Calculated properties

| compound | symmetry | system | theory | remark | calculated band gap [eV] | experiment |
|---|---|---|---|---|---|---|
| K₂ZnSn₂Se₆ | P4/ncc, #130 | geometry from r2SCAN plus rVV10 nonlocal correlation | G₀W₀@HSE06 | - | 3.27 | K2ZnSn2Se6 (tetragonal): band gap = 1.71 eV |
| Y₃Fe₅O₁₂ | Ia3̄d, #230 | structure from r2SCAN with a Hubbard U correction | mTASK | - | 2.97 | band gap = 3.0 eV |
| marcasite-type OsAs₂ | - | - | r2SCAN0 | - | 2.07 | band gap = 0.9 eV (C18) |
| CoP₂ | P2₁/c, #14 | with r2SCAN cell and atomic positions | r2SCAN0 | - | 1.40 | band gap = 0.34 eV (powder, temperature dependence of resistivity) |
| jacobsite (MnFe₂O₄) | - | structure from r2SCAN with a Hubbard U correction | r2SCANh | - | 1.19 | MnFe2O4 (Fd-3m): optical gap = 1.5 eV (nanostructure, 6 nm, diffuse reflectance) |
| inverse spinel CoGa₂O₄ | Imma, #74 | structure from r2SCAN with a Hubbard U correction | B3LYP | - | 2.87 | CoGa2O4 (spinel, Fd-3m): optical gap = 3.55 eV (single crystal, pseudo-direct, optical absorption) |
| Na₂Ti₃O₇ | P2₁/m, #11 | - | r2SCAN+rVV10 | - | 3.59 | optical gap = 3.7 eV (pristine, undoped, UV-vis diffuse reflectance) |
| ilmenite NaBiO₃ | R3̄, #148 | with r2SCAN cell and atomic positions | QSGW with the vertex | - | 3.60 | band gap = 2.53 eV |
| skutterudite RhAs₃ | - | - | HSE06+D3 | - | 0.00 | - |
| CsGeB₃O₇ | Pna2₁, #33 | - | r2SCAN meta-GGA | - | 5.48 | band gap = 5.76 eV |
| SnGeS₃ | P2₁/c, #14 | geometry from r2SCAN plus rVV10 nonlocal correlation | evGW0 | - | 2.66 | band gap = 2.23 eV |
| 1T-TiSe2 | P-3m1 | - | PBE0 | - | 0.65 | band gap = 0.08 eV (1T, normal state (1x1x1), 300 K, ARPES) |
| karrooite (MgTi2O5) | Cmcm | - | PBE+D3 | - | 2.86 | band gap = 3.6 eV (298 K) |
| rutile FeF2 | P42/mnm | - | HSE06+D3 | D3 may have made this false | 3.64 | - |
| CaZn₂N₂ | P3̄m1, #164 | - | rVV10 | - | 0.55 | band gap = 1.8 eV (trigonal P-3m1, powder, 300 K, diffuse reflectance) |
| KZn₄(BO₃)₃ | P2/c, #13 | with r2SCAN cell and atomic positions | HSE06 hybrid DFT | - | 4.74 | - |